Simulation summary

1. Sr2LiAuIn4 (Amm2): MACE-MPA-0 (machine-learned potential) modulus of rigidity (Hill average) 14.14 GPa, polycrystalline Young's modulus (Hill) 37.16 GPa, ν (Hill average) 0.314, polycrystalline longitudinal sound velocity 2.815 km/s, transverse acoustic velocity vT in polycrystalline form 1.467 km/s, elastic-constant Debye temperature TD 163.9 K
2. Na₂NiH₄ (I4/mmm, #139): HSE06 lowest optical phonon frequency at Γ (imaginary shown as negative) 164.8 cm^-1
3. monoclinic AgCNS: r²SCAN electron band mass 0.69 m_e
4. CB₄Cl₆O (R3m, #160), pressure: 1 GPa: HSE06+D3 volume 21 A^3/atom [experiment: CB4Cl6O (R3m) at ambient pressure: volume 22.69 Å³/atom (292 K, diffraction)]
5. HgSn4S2Te3 (I4/mmm): r2SCAN+SOC (remark: doubtful: it includes the strain energy of another functional's geometry) formation enthalpy -0.3 eV/atom
6. Mg₂ScPd₉ (R3̄m, #166), pressure: 8 GPa: PBEsol electronic DOS in a window of about ±0.4 eV centered on the Fermi energy 0.624 states/eV per atom
7. Ta2CrOs (P4/mmm): HSE06 bulk modulus K 281 GPa
8. LuCu₄ (I4/m, #87): r²SCAN volume 14 A^3/atom
9. Lu₄Pd₅In (P4/mmm, #123): r²SCAN electronic DOS in a window of about ±0.2 eV centered on the Fermi energy 0.541 states/eV per atom, modulus of rigidity (Hill average) 43.14 GPa, polycrystalline Young's modulus (Hill) 114.7 GPa, elastic modulus C11 167.3 GPa, elastic modulus C12 83.34 GPa, elastic modulus C13 81.97 GPa
10. Mg₄La₂PtLi (Amm2, #38): r2SCAN+SOC formation enthalpy -0.4 eV/atom
11. Ir₃Ge₄ (R3̄m, #166): optPBE-vdW formation enthalpy -0.2 eV/atom
12. ordered Sr₂Zn₀.₅Cd₀.₅Sn₂OS₆ (P4̄, #81), keeping the Sr₄ZnCdGe₄O₂S₁₂ lattice: PBEsol electron band mass 0.23 m_e